Computed values

Q: What does r²SCAN+D3(BJ) give for monoclinic Cu₂Te (copper(I) telluride) (space group P2₁/c)?
A: The E_form is 0.02 eV/atom.
When Cu2Te (phase not stated) is measured, the formation enthalpy is -41.8 kJ/mol (298.15 K).

Q: What does WC give for rhombohedral Sc₂FeCo₃ (space group R3̄m)?
A: The density of states within about 0.2 eV of the Fermi energy is 1.104 states/eV per atom, the spin polarization around the Fermi energy is -35.63 % and the largest atomic spin magnetic moment is 2.110 μ_B.

Q: What does DFT (r2SCAN) give for monoclinic Sn₄PbCdSe₆ (space group C2/m)?
A: The CBM effective mass is 0.20 m0.

Q: What does SCAN give for tetragonal Nb₃Si₂ (space group P4/mbm) (remark: doubtful: the average over energy may be far from the value at the Fermi level itself, and can even change the other way)?
A: The density of states within about 0.2 eV of the Fermi energy is 0.623 states/eV per atom.

Task: estimate the DFT (r2SCAN) result for tetragonal Rb₅AuO₂Se (space group P4/mmm) (remark: doubtful).
Answer: directionally averaged hole effective mass (harmonic mean) 2.189 m0

Q: What does PET-OMat-S (machine-learned potential) give for triclinic Mg₂Cd₄Se₅S (space group P1)?
A: The wavenumber of the lowest-lying optical phonon at the Brillouin zone centre (negative if imaginary) is 38.96 1/cm.

Q: What does PET-OMat-S (machine-learned potential) give for tetragonal TiRhCoTl (space group I4̄m2)?
A: The average volume per atom is 15.6 Å³/atom.

Task: estimate the DFT (r2SCAN) result for MoCu5 (space group P-62m).
Answer: density of states within about 0.2 eV of the Fermi energy 0.488 states/eV per atom

Task: estimate the GW (G0W0 from r²SCAN) result for ZnTiO3 (space group R-3).
Answer: calculated smallest valence-to-conduction band gap at the same k-point 4.353 eV
When ZnTiO3 (r-ZnTiO3, R-3) is measured, the optical gap is 3.28 eV (assigned to this phase in a multiphase sol-gel powder, DR UV-vis).

Q: What does hybrid DFT (HSE06) give for brownmillerite-type Sr₂In₂O₅ (-1.5% uniaxial strain parallel to [010])?
A: The calculated VBM–CBM gap is 2.34 eV.

Task: estimate the GAM result for tetragonal Sn₃Ge (space group I4̄2d).
Answer: density of states within about 0.2 eV of the Fermi energy 0.583 states/eV per atom

Task: estimate the DFT (r2SCAN) result for monoclinic AgCu₂Ga₅ (space group Cm).
Answer: average distance from the Ga site to its first coordination shell 2.884 Å

Task: estimate the DFT (LDA) result for cubic CuNi₃S₄ (space group P4̄3m).
Answer: E_form -0.37 eV/atom

Task: estimate the hybrid DFT (HSE06) result for tetragonal VRe₇ (space group P4/mmm).
Answer: E_form 0.02 eV/atom

Q: What does hybrid DFT (HSE06) give for CsRbBr2Cl4 (space group R-3m)?
A: The E_form is -1.11 eV/atom.

Q: What does MS-PBEl give for zeta′-Au₅Sn?
A: The reflectivity R(λ = 589 nm) is 69.08 %, the RI at 589 nm is 1.780, the optical constant k at λ = 589 nm is 3.911, the RI at 193 nm is 1.613 and the optical constant k at λ = 193 nm is 1.738.

Task: estimate the evGW0@r²SCAN result for tetragonal AgAuZnSiS₄ (space group I4̄).
Answer: calculated VBM–CBM gap 1.99 eV

Q: What does r²SCAN+rVV10 give for tetragonal MnFeZn₂ (space group I4/mmm) (external pressure of 3 GPa)?
A: The density of states within about 0.2 eV of the Fermi energy is 0.485 states/eV per atom, the mean magnitude of the group velocity on the Fermi surface is 5.237 10⁵ m/s, the spin polarization around the Fermi energy is -50.68 % and the largest atomic spin magnetic moment is 3.492 μ_B.

Task: estimate the DFT-PBEsol result for cubic LaCo₂ (space group Fd3̄m) (alternating spin-up and spin-down (001) planes).
Answer: average volume per atom 15.1 Å³/atom

Q: What does DFT (LDA) give for monoclinic C₂H₁₀N₂OS₃W (space group P2₁/c)?
A: The CBM effective mass is 2.97 m0.

Task: estimate the evGW0@r²SCAN result for trigonal YSc₄GaN₆ (space group P3m1).
Answer: calculated smallest valence-to-conduction band gap at the same k-point 2.156 eV

Q: What does WC give for orthorhombic GaAs (gallium arsenide) (space group Cmcm) (keeping the InAs lattice)?
A: The density of states within about 0.4 eV of the Fermi energy is 0.437 states/eV per atom.

Q: What does PET-OMat-S (machine-learned potential) give for BaCu2BiSb (space group Pmmn)?
A: The wavenumber of the lowest-lying optical phonon at the Brillouin zone centre (negative if imaginary) is 19.40 1/cm.

Task: estimate the PET-OMat-S (machine-learned potential) result for TiPd7 (space group P-6m2).
Answer: wavenumber of the lowest-lying optical phonon at the Brillouin zone centre (negative if imaginary) 25.97 1/cm

Task: estimate the optB88-vdW result for wurtzite lithium bromide (external pressure of 1.5 GPa).
Answer: average volume per atom 24.1 Å³/atom
In the lab, LiBr (Fm-3m) at ambient pressure shows a volume of 20.81 Å³/atom (diffraction).

Q: What does DFT-PBEsol give for CuAlSiTe4 (space group I-4)?
A: The average volume per atom is 28.6 Å³/atom.

Q: What does PET-OMat-S (machine-learned potential) give for monoclinic CrIr₂Te₄ (space group C2/m)?
A: The wavenumber of the lowest-lying optical phonon at the Brillouin zone centre (negative if imaginary) is 68.01 1/cm.

Q: What does HSEsol give for VZn5Ag2 (space group I4/mmm) (on the lattice of VAu5Ag2)?
A: The density of states within about 0.2 eV of the Fermi energy is 0.325 states/eV per atom, the spin polarization around the Fermi energy is -28.19 % and the largest atomic spin magnetic moment is 2.200 μ_B.

Q: What does DFT (r2SCAN) give for tetragonal Ti₂TaNbRu₂Al₁₀ (space group I4/mmm)?
A: The E_form is -0.36 eV/atom.

Q: What does DFT-PBEsol give for tetragonal Rh₂Co₃ (space group I4/mmm) (external pressure of 6 GPa)?
A: The density of states within about 0.2 eV of the Fermi energy is 1.316 states/eV per atom, the spin polarization around the Fermi energy is -19.87 %, the largest atomic spin magnetic moment is 1.621 μ_B, the MAE per atom (> 0 for easy axis) is -0.089 meV per atom, the magnetocrystalline anisotropy energy per unit volume (positive values favor an easy axis) is -1.241 MJ/m³ and the atomic orbital magnetic moment (most magnetic element) is 0.061 μ_B.

Q: What does hybrid DFT (HSE06) give for rhombohedral Sr₂SiGeH₁₂ (space group R3̄m)?
A: The CBM effective mass is 0.31 m0.

Q: What does MACE-MPA-0 (machine-learned potential) give for orthorhombic Ag₃NbSeTe₃ (space group Ima2)?
A: The total energy with respect to the R3m-ordered phase is 2.655 meV per atom.